barium palladium phosphide BaPd8P2 (C2/m); DFT (r2SCAN); states at the Fermi level per eV per atom of its element (Ba 5d) 0.21; states at the Fermi level per eV per atom of its element (Pd 4d) 0.26; states at the Fermi level per eV per atom of its element (P 3p) 0.39
CaCoCmO4 (I4mm); r2SCAN+U; largest spin moment within a sphere 6.32 μB
scandium ruthenium germanide Sc2RuGe2 (C2/m); DFT (r2SCAN); volume 18.0 Å³ per atom
La2GeN (Cmcm); DFT (r2SCAN); states at the Fermi level per eV per atom of its element (La 5d) 0.80; states at the Fermi level per eV per atom of its element (La 4f) 0.055; states at the Fermi level per eV per atom of its element (Ge 4s) 0.006; states at the Fermi level per eV per atom of its element (Ge 4p) 0.14; states at the Fermi level per eV per atom of its element (N 2p) 0.039
magnesium rhodium hydride Mg2RhH5 (P4/nmm); r2SCAN shifted to the HSE06 gap; calculated onset above band gap 1.23 eV; onset of direct absorption at 10 per μm 2.63 eV; direct absorption at 589 nm 0.00 per μm; efficiency of an ideal solar cell 0.5 μm thick by direct absorption 5.2 %
lanthanum gallium germanide LaGaGe2 (P-3m1); DFT (r2SCAN); resistivity times mean free path along worst axis 54.1 ×10⁻¹⁶ Ω m²
CaAu4Ga2 intermetallic (I4/mmm); DFT (r2SCAN); mean Bader basin volume (Ca) 12.9 Å³; mean Bader basin volume (Au) 22.4 Å³; mean Bader basin volume (Ga) 14.0 Å³
Ba2AgSn intermetallic (P2_1/m); DFT (r2SCAN); unscreened plasma energy of free electrons 2.02 eV; least unscreened plasma energy over polarisations 1.50 eV; lowest plasmon 8.67 eV; sunlight absorbed by an opaque piece 56 %; daylight through a 10 nm film 40 %; width of hyperbolic range 0.00 eV
Tl2MnSb2S6 (C2/m); r2SCAN+rVV10; site moments (Mn) 3.82 μB; site moments (Sb) -0.05 μB
Rb3VO3Se (R3c); r2SCAN+rVV10 shifted to the HSE06 gap; onset of direct absorption at 1 per μm 4.23 eV; calculated onset above band gap 0.00 eV; onset of direct absorption at 10 per μm 4.31 eV; direct absorption at 589 nm 0.00 per μm; efficiency of an ideal solar cell 0.5 μm thick by direct absorption 0.0 %
Co(H3PO4)2(H2PO4)2 (P-1); r2SCAN+U+rVV10; elastic constant (C24) 5.3 GPa; elastic constant (C25) 1.5 GPa; elastic constant (C26) 5.5 GPa; elastic constant (C34) 2.8 GPa; elastic constant (C35) -0.1 GPa; elastic constant (C36) 0.2 GPa
CsInThCl6 (P-31c); r2SCAN+rVV10 shifted to the HSE06 gap; refractive index at long wavelengths 1.70; electronic permittivity 2.91; refractive index at 589 nm 1.74; birefringence at long wavelengths 0.051; birefringence at 589 nm 0.058; Abbe number 29
AsIO5 (Cc); r2SCAN+SOC; valence spin splitting 5 meV; valence spin splitting coefficient α 0.18 eV Å; conduction spin splitting 12 meV; conduction spin splitting coefficient α 0.19 eV Å
radium copper vanadium fluoride Ra2Cu2VF12 (P-1); r2SCAN+U; field gradient Vzz (V) 7.19 ×10²¹ V/m²; field gradient's asymmetry (V) 0.46; quadrupole coupling size (V) 9.03 MHz; highest NQR line (V) 1.89 MHz
Ag2IrCl2F4 (P-1); r2SCAN shifted to the HSE06 gap; calculated onset above band gap 0.13 eV; onset of direct absorption at 10 per μm 4.83 eV; direct absorption at 589 nm 3.4 per μm; efficiency of an ideal solar cell 0.5 μm thick by direct absorption 22.9 %
MnSn intermetallic (P6/mmm); DFT (r2SCAN); reflectance (450 nm) 49 %; reflectance (550 nm) 55 %; reflectance (633 nm) 55 %; reflectance (650 nm) 56 %
AuSb(PO4)2 (C2/m); DFT (r2SCAN); energy above hull 30 meV/atom; cohesive energy 4.71 eV/atom; density 4.69 g/cm³; formation energy with spin-orbit coupling -1.742 eV/atom
C6H6BrN5 (P2_1); r2SCAN+rVV10 shifted to the HSE06 gap; onset of direct absorption at 1 per μm 3.40 eV; calculated onset above band gap 0.14 eV; onset of direct absorption at 10 per μm 3.50 eV; direct absorption at 589 nm 0.00 per μm; efficiency of an ideal solar cell 0.5 μm thick by direct absorption 1.7 %
Ca2Y (Cmcm); DFT (r2SCAN); elastic constant (C11) 47.2 GPa; elastic constant (C12) 18.2 GPa; elastic constant (C13) 8.9 GPa; elastic constant (C22) 43.7 GPa; elastic constant (C23) 8.7 GPa; elastic constant (C33) 50.1 GPa
K2Al(SO4)F3 (Pbcn); DFT (r2SCAN); volume 14.1 Å³ per atom; vs experiment: volume 13.97 Å³/atom (diffraction)
barium gold antimonide BaAu9Sb2 (R-3m); DFT (r2SCAN); mean interband ε2 from 800 to 2500 nm 42
P2SeO7 (Pa-3); DFT (r2SCAN); shear modulus 23.8 GPa; Young's modulus 64.4 GPa; Poisson ratio 0.35; density 3.10 g/cm³; hydrostatic bulk modulus 73.7 GPa; universal anisotropy index 4.4
CaNi5Zn7 intermetallic (Imm2); DFT (r2SCAN); elastic constant (C44) 31.2 GPa; elastic constant (C55) 40.7 GPa; elastic constant (C66) 51.4 GPa
lead protactinium vanadium oxide PbPaVO5 (C2/c); DFT (r2SCAN); mean Bader charge (Pb) 1.44 e; mean Bader charge (Pa) 2.95 e; mean Bader charge (V) 1.89 e; mean Bader charge (O) -1.26 e